Calculated properties

CrRu2Ga2 in I4/mmm, #139 was studied in HSE (remark: doubtful: it includes the strain energy of another functional's geometry), where its formation energy equals -0.24 eV per atom.

Ca4Cu3Ag3Ga2 in R-3m, #166 (1 + 1 superlattice) was studied in r²SCAN, where its formation energy equals -0.26 eV per atom.

Y2SeSF2 in P2/c, #13 (2 + 2 superlattice) was studied in HSE, where its mass density equals 4.444 g cm⁻³, its nearest-neighbor distance averaged over all atoms equals 2.454 angstrom, its unit-cell edge length a equals 6.782 angstrom, its b equals 7.939 angstrom, its unit cell dimension c equals 9.461 angstrom and its β (conventional cell) equals 106.5 °.

WPt2Co in Ama2 was studied in PBEsol+DMFT, where its largest long-lived d-shell local moment in the paramagnetic state equals 0.492 Bohr magnetons, its instantaneous d-shell moment (maximum over sites) equals 1.537 Bohr magnetons and its QP mass enhancement equals 1.513.

Within PET-OMAD-S (machine-learned potential), HfTiZnN in P2/c (2 + 2 superlattice) is found to have a modulus of rigidity (Hill average) of 80.12 GPa, a VRH Young's modulus of 202.0 GPa, a Poisson's ratio (Voigt–Reuss–Hill average) of 0.260, a v_L (polycrystal) of 5.185 km/s, a polycrystalline shear wave velocity of 2.951 km/s and a θ_D from the mean sound velocity of 407.2 K.

Within GGA-PBEsol, Cu2InAlS2TeSe in P1, #1 (2 + 2 superlattice) is found to have a volume of 22.1 A^3/atom.

Within r²SCAN, Ta2WAl in P4/mmm is found to have a unit-cell edge length a of 3.336 angstrom, a unit cell dimension c of 6.030 angstrom, a mass density of 14.17 g cm⁻³, a nearest-neighbor distance averaged over all atoms of 2.794 angstrom and a mean nearest-neighbour (NN) distance of aluminum for a coordination number of 14 of 2.990 angstrom.

purple plague (AuAl2) was studied in r²SCAN, where its volume equals 18.1 A^3/atom. Experimentally, it has a volume of 18.00 Å³/atom (diffraction).

Within r²SCAN, SnGe4C in Cm, #8 is found to have an avg. NN distance (Ge) of 2.262 angstrom.

Within OFR2, Ta4WRu in P4/mmm, #123 (remark: doubtful: it includes the strain energy of another functional's geometry) is found to have a formation energy of -0.23 eV per atom.

Within HSE, PdCu3 in I4/mmm, #139 is found to have a calculated band gap of 0.00 eV. Measurements on PdCu3 (Fm-3m) find a band gap of 0 eV (a metal, no gap).

Within GW (G₀W₀@r2SCAN), BaSrO4 in P-1, #2 (2 + 2 superlattice) (remark: doubtful: the cells may differ in a second way, such as a distortion that only some of them made, so their differences needn't come from the stated change) is found to have a calculated band gap of 4.61 eV.

Within r²SCAN, Hf4GaGe in P4/mbm, #127 (2 + 2 superlattice) is found to have a volume of 19.3 A^3/atom.

Within r²SCAN, ZrTiMn4 in F-43m, #216 (remark: doubtful) is found to have a formation energy of -0.04 eV per atom.

Within GGA-PBEsol, ZrRu2SiGe in Pmmn (2 + 2 superlattice) (remark: doubtful: the k-mesh, or the interpolation on it, may be too coarse) is found to have a near-Fermi-level density of states (DOS, window half-width ≈ 0.4 eV) of 0.491 states/eV per atom.

Hf3Zr3N2 in R32 (1 + 1 superlattice) was studied in GGA-PBEsol, where its volume equals 17.3 A^3/atom.